DFT results

* (110)-oriented B2 ruthenium aluminide surface, 8.4 Å thick layer: PBE density of states within about 0.2 eV of the Fermi energy 0.885 states/eV per atom
* AlBSbAs (space group Pm, No. 6): r2SCAN enthalpy of formation 0.10 eV atom⁻¹
* MoTaS$_3$Se (space group P3m1, No. 156), neutral antisite Se on the S sublattice (Se$_\text{S}$) (site 2 of 3), 24 atoms per supercell: PBEsol (remark: doubtful) density of states within about 0.4 eV of the Fermi energy 0.345 states/eV per atom
* (10$\bar{1}$0)-oriented hcp cadmium surface (space group P6$_3$/mmc, No. 194), 12.7 Å thick layer: CHGNet 0.3.0 (machine-learned potential) surface energy per unit area 0.20 J/m² [expt.: Cd (phase not stated): mean surface energy 0.675 J/m² (563 to 573 K)]
* VScAs$_2$Br$_2$ (space group Pm, No. 6), 2D sheet, thickness 1 layer: LDA (remark: doubtful) ionization potential (IP) 5.75 eV
* manganese diselenide (space group Pa$\bar{3}$, No. 205), neutral H interstitial (H$_\text{i}$), 24-atom supercell, Se-rich conditions: r2SCAN (remark: not the ground state; doubtful: it includes the strain energy of another functional's geometry) defect formation energy 1.23 eV
* stannum indium sulfide (space group R3m, No. 160), Sb substitutional on S (Sb$_\text{S}$) (next to 2 In and 1 Sn), 1 out of 16: PBEsol (remark: doubtful) total spin moment m$_s$ of the cell 0.481 μ_B, maximum spin magnetic moment on a single atom 0.108 μ_B
* Zr2Sn2S7Se (space group Cm), neutral Zr vacancy (next to 5 S and 1 Se), 24-atom cell, from the pure elements: r2SCAN defect formation energy 6.44 eV
* cesium bromide (space group I4/mmm, No. 139), Se substitutional on Br (Se$_\text{Br}$), (001)-oriented, in-plane biaxial strain of -1.5%, 1 of 16 sites doped: PBE (remark: doubtful) maximum spin magnetic moment on a single atom 0.350 μ_B
* (10$\bar{1}$0)-oriented 4H-silicon carbide surface (space group P6$_3$mc, No. 186), H-terminated 8.0 Å slab: LDA computed band-gap energy 2.71 eV [expt.: bulk SiC (4H, P63mc): band gap 3.2 eV (scanning tunnelling spectroscopy)]
* (11$\bar{2}$0)-oriented 2H-copper indium oxide surface, 8.4 Å thick layer: r²SCAN+rVV10 surface energy per unit area 1.24 J/m²
* Mo$_2$WS$_3$Se$_3$ (space group Cm, No. 8), 2D sheet, thickness 1 layer: LAK (remark: doubtful: it includes the strain energy of another functional's geometry) enthalpy of formation -0.74 eV atom⁻¹
* wurtzite AlP (space group P63mc), (11-20) surface, 5.8 Å film: LDA computed lowest direct bandgap 1.449 eV [expt.: bulk AlP (zincblende, F-43m): smallest direct gap 3.63 eV (at zone centre, extrapolated to 0 K)]
* Ga3PAsSb (space group P3m1), (11-20) surface, 4.1 Å film: PBEsol+D3 computed lowest direct bandgap 1.738 eV
* (111)-oriented Au$_3$Cr surface (space group Pm$\bar{3}$m, No. 221), 9.3 Å thick layer: r2SCAN (remark: doubtful) density of states within about 0.2 eV of the Fermi energy 0.495 states/eV per atom
* (001)-oriented scheelite-type silver perrhenate surface, 5.7 Å thick layer: HSE06@PBE ionization potential (IP) 8.40 eV
* C15 Ni$_2$Zr: r2SCAN density of states within about 0.4 eV of the Fermi energy 0.958 states/eV per atom
* BCT-zinc oxide, neutral O monovacancy (V$_\text{O}$), +3% biaxial (001) strain, 32-atom supercell, O-rich conditions: BLYP+D3(BJ) (remark: doubtful: it includes the strain energy of another functional's geometry) defect formation energy 4.52 eV
* simple cubic Bi (space group Pm-3m): r2SCAN cell length a 3.252 angstrom, mass per unit volume 10.09 g/cm3, average nearest-neighbor distance ⟨d$_{NN}$⟩ 3.252 angstrom, mean interatomic distance between bismuth and its 6 nearest neighbouring atoms 3.252 angstrom [expt.: Bi (phase not stated): density 9.8 g/cm³ (solid phase)]
* (010)-oriented silica surface (space group Pna2$_1$, No. 33), 14.1 Å thick layer: MACE-MPA-0+D3(BJ) (machine-learned potential) surface energy per unit area 2.03 J/m² [expt.: SiO2 (amorphous): mean surface energy 0.26 J/m² (siloxane (Si-O-Si) surface)]
* (100)-oriented WGeSi surface (space group I4mm, No. 107), 4.9 Å thick layer: PBEsol vacuum work function 4.85 eV
* ordered NbSe$_{0.5}$Te$_{1.5}$, 2D sheet: r2SCAN density of states within about 0.4 eV of the Fermi energy 0.672 states/eV per atom
* titanium disulfide (space group P$\bar{3}$m1, No. 164): PBE+D3(BJ) average volume per atom 17.9 Å³/atom [expt.: volume 19.14 Å³/atom (diffraction)]
* WMo2CrN4 (space group P-3m1), (11-20) surface, 7.0 Å film: LDA (remark: doubtful) average nearest-neighbor distance ⟨d$_{NN}$⟩ 2.020 angstrom, film thickness measured between the outermost atomic centers 5.479 angstrom, shortest interatomic distance 1.877 angstrom